First-principles data

Crystal, Symmetry, System, expt., Functional, Remark, Result
MgZn2O3, Amm2, "Fe substituting for Zn (site 3 of 4), 1 in 8", "MgZn2O3 (alloy, P63mc): band gap 3.99 eV (film, optical transmission)", rVV10, doubtful, computed widest gap near the Fermi level 0.340 eV
AuGeLaZn2(100) surface, "I4mm, tetragonal", 4.2 Å thick, -, AM05, -, density of states within about 0.2 eV of the Fermi level 0.708 states/eV per atom
Ga3N2P, P3m1, "neutral Ga vacancy (next to 1 N), 24-atom cell, from the pure elements", -, TM, doubtful: it includes the strain energy of another functional's geometry, formation energy 1.4 eV
CuGa2Sc, "Cmcm, orthorhombic", "Au_Cu defect, 1 in every 8 substituted", -, MS0, -, density of states within about 0.4 eV of the Fermi level 0.376 states/eV per atom
Ag5Al(010) surface, "Cmmm, orthorhombic", 6.0 Å thick, -, r2SCAN+D4, doubtful, work function 4.3 eV
HfO3Pb, "R3m, rhombohedral", "neutral V_O defect, 35-atom supercell, referenced to the pure elements", -, DFT (PBEsol), -, formation energy 5.2 eV
ZrSSe, Pmn21, "neutral S vacancy (site 2 of 2), 24-atom cell", "ZrSSe (P-3m1): band gap 1.46 eV (single crystal, n-type, approximate)", DD-RSH-CAM, "doubtful: the moment doesn't fit the electron count, so bands are partly filled on this k-mesh", computed widest gap near the Fermi level 0.427 eV; computed gap between filled and empty levels 0.000 eV; net spin moment of the cell 1.5 μB; largest spin moment on one atom 0.174 μB
IrSi2Y2, "P4/mbm, tetragonal", -, -, DFT (PBEsol), -, formation energy -1.0 eV/atom